Computed values

TiNbCo4Al2 (P-4m2), +0.5% biaxial strain in the (001) plane by PBE → volume per atom 12.9 A^3/atom
Cd5ZnTe6 (R3) by TPSS → volume per atom 34.7 A^3/atom
Li2H2OS (Pm) by PBEsol → volume per atom 10.7 A^3/atom
Eu2Ir3Ga9 (Cmcm) by PBE+U → volume per atom 17.8 A^3/atom
YCuTe2 (P3m1) by LDA → volume per atom 26.5 A^3/atom
W3Ru3AlSi2 (P-62m), at 2 GPa by PET-OMat-S (machine-learned potential) → volume per atom 14.3 A^3/atom
VZn2Al (P4/mmm), -2% biaxial strain in the (100) plane by PBEsol → volume per atom 13.2 A^3/atom
CaSb2TiS6 (R3) by SevenNet-l3i5 (machine-learned potential) → volume per atom 24.7 A^3/atom
Mg2Cd2S3Se (Cmmm), -2% biaxial strain in the (010) plane by PET-OMAD-S (machine-learned potential) → volume per atom 18.9 A^3/atom
ordered Ge0.375Si0.625 (Cm), +1% uniaxial strain along [100] by PBEsol → volume per atom 21.1 A^3/atom
SnV3O7 (P21/m) by PBE+U → volume per atom 12.2 A^3/atom
PdCoSe2 (R-3m), +1.2% biaxial strain in the (0001) plane by PBE → volume per atom 18.9 A^3/atom
osbornite (TiN), at 6 GPa by PET-OMat-S (machine-learned potential) → volume per atom 9.4 A^3/atom [experimental value: TiN (Fm-3m) at ambient pressure: volume 9.49 Å³/atom (diffraction)]
NaYBi6 (P4/mmm), +2.25% uniaxial strain along [001] by PET-OMAD-S (machine-learned potential) → volume per atom 29.2 A^3/atom
TaTi2Si6 (C222) by r2SCAN → volume per atom 14.1 A^3/atom
Li4ZnCd3As4 (P-43m) by PBE → volume per atom 20.3 A^3/atom